DFT results

Within DFT (r2SCAN), K$_{3}$NaO$_{8}$Ru$_{2}$ (space group P$\bar{3}$m1, #164) is found to have an energy of formation of -1.5 eV/atom.
SrBe3O4 (space group P-62c) was studied in DFT (r2SCAN), where its calculated band gap equals 4.7 eV.
Al$_{5}$Cr$_{2}$O$_{12}$Tl (space group R$\bar{3}$, #148) was studied in r2SCAN+rVV10, where its bulk modulus equals 75 GPa.
orthorhombic potassium chlorate(VII) was studied in diffusion Monte Carlo on cohesion (with LDA's fixed nodes), where its cohesive energy by diffusion Monte Carlo equals 2.77 eV per atom.
Ag$_{2}$Cs$_{4}$Te$_{3}$ (space group Fmm2, #42) was studied in DFT (r2SCAN), where its volume equals 52 Å³/atom.
AlO$_{6}$Sc$_{3}$ (space group R3, #146) was studied in a learned potential, on a structure that the potential relaxed and DFT didn't, where its volume by a learned potential, on a structure that it relaxed and DFT didn't equals 10.71 Å³ per atom, its formation energy by a learned potential, on a structure that it relaxed and DFT didn't equals -3.780 eV per atom and its energy above rivals by a learned potential, on a structure that it relaxed and DFT didn't equals 71 meV per atom.
Within DFT-PBE, CdMgN$_{6}$W$_{3}$ (space group R3, #146) is found to have a density of 10.05 g/cm³, an energy above competing phases of 221 meV/atom, a cohesive energy of 5.68 eV/atom and a states at Fermi level of 0.40 per eV per atom.
Within DFT (r2SCAN), GdHgPd$_{2}$ (space group Fm$\bar{3}$m, #225) is found to have a density of 12.19 g/cm³, an energy above competing phases of 37 meV/atom, a cohesive energy of 3.84 eV/atom and a states at Fermi level of 0.50 per eV per atom.
Within DFT-PBE, LiMnO$_{4}$V (space group Cmcm, #63) is found to have a density of 3.69 g/cm³, an energy above competing phases of 2 meV/atom and a cohesive energy of 5.47 eV/atom.
FeO$_{3}$V (space group Pna2$_{1}$, #33) was studied in DFT (r2SCAN), where its density equals 4.90 g/cm³, its energy above competing phases equals 28 meV/atom and its cohesive energy equals 5.73 eV/atom.
Within HSEsol, Cl$_{3}$Cs$_{2}$I$_{3}$Pd (space group R3m, #160) is found to have a volume of 36 Å³/atom.
Within r2SCAN+D3, LaCe3O4Cl4 (space group P4mm) is found to have a volume of 19 Å³/atom.
cesium dititanate (space group C2/m, #12) was studied in DFT (r2SCAN), where its energy of formation equals -2.9 eV/atom.
Within r2SCAN+U, Mg2FeO4 (space group I41/amd) is found to have a largest atomic moment of 3.52 μB, a magnetisation of 0.64 T, a size of the spin polarisation at Fermi level of 100 % and a lead of parallel spins over the best other order of 26 meV per magnetic atom.
LiO$_{5}$RbSi$_{2}$ (space group P2$_{1}$2$_{1}$2, #18) was studied in DFT (r2SCAN), where its density equals 3.02 g/cm³, its energy above competing phases equals 10 meV/atom and its cohesive energy equals 5.67 eV/atom.
Within DD-r2SCANH with spin-orbit coupling, LiLuS$_{2}$ (space group R$\bar{3}$m, #166) is found to have a calculated band gap of 3.4 eV.
Within r2SCAN+rVV10, Rb2Tl2In (space group I4/mmm) is found to have a volume of 39 Å³/atom.
BaZr(BO3)2 (space group R-3) was studied in DFT-PBE, where its volume equals 14 Å³/atom. Experiment gives BaZr(BO3)2 (R3c) a volume of 13.07 Å³/atom (diffraction).
Within DFT (r2SCAN), MoIrBe (space group Pnma) is found to have an energy of formation of -0.3 eV/atom.
Within DD-r2SCANH with spin-orbit coupling, S$_{7}$SnSr$_{3}$Te (space group P6$_{3}$, #173) is found to have an excess of the least direct gap over the band gap by DD-r2SCANH of 0.02 eV.
Within hybrid DFT (HSE06), Y(OH)S·H$_{2}$O (space group Pmm2, #25) is found to have a calculated band gap of 4.3 eV.
Within DFT (r2SCAN), Na3Cd2OsO6 (space group C2/m) is found to have an energy of formation of -1.5 eV/atom.
Within DFT (r2SCAN), chalcopyrite silver indium telluride is found to have a centre of the filled Ag d states of -3.78 eV.
Within DFT (r2SCAN), Mg$_{3}$Th$_{2}$Y (space group P$\bar{3}$m1, #164) is found to have a bulk modulus of 50 GPa.
Within DFT (r2SCAN), FeSi$_{2}$Tb$_{2}$ (space group C2/m, #12) is found to have an energy of formation of -0.7 eV/atom.
Within r2SCAN+U, PbVO3 (space group Pnma) is found to have an energy of formation of -2.0 eV/atom.
Within HSE06+D3, lanthanum titanium oxynitride (space group P2$_{1}$2$_{1}$2$_{1}$, #19) is found to have a calculated least direct gap of 2.67 eV, a density of 6.52 g/cm³ and an energy above competing phases of -13 meV/atom.
Within hybrid DFT (HSE06), LaLiS$_{2}$ (space group I$\bar{4}$m2, #119) is found to have a calculated least direct gap of 1.91 eV and a density of 3.97 g/cm³.
Within r2SCANh, molybdenum(VI) oxide-II (space group P2$_{1}$/m, #11) is found to have an energy of formation of -2.0 eV/atom. Experimentally, MoO3 (Pnma) has a formation enthalpy of -174 kcal/mol (298 K).
lithium tetracyanoborate (space group P$\bar{4}$3m, #215) was studied in DFT-PBE, where its calculated least direct gap equals 6.48 eV.
Within DFT (r2SCAN), AsMnTc$_{2}$ (space group Fm$\bar{3}$m, #225) is found to have a largest atomic moment of 2.95 μB, a magnetisation of 0.46 T, a size of the spin polarisation at Fermi level of 52 % and a lead of parallel spins over the best other order of 8 meV per magnetic atom.
Within hybrid DFT (HSE06), PbReO4Cl (space group P63/m) is found to have a calculated band gap of 4.2 eV.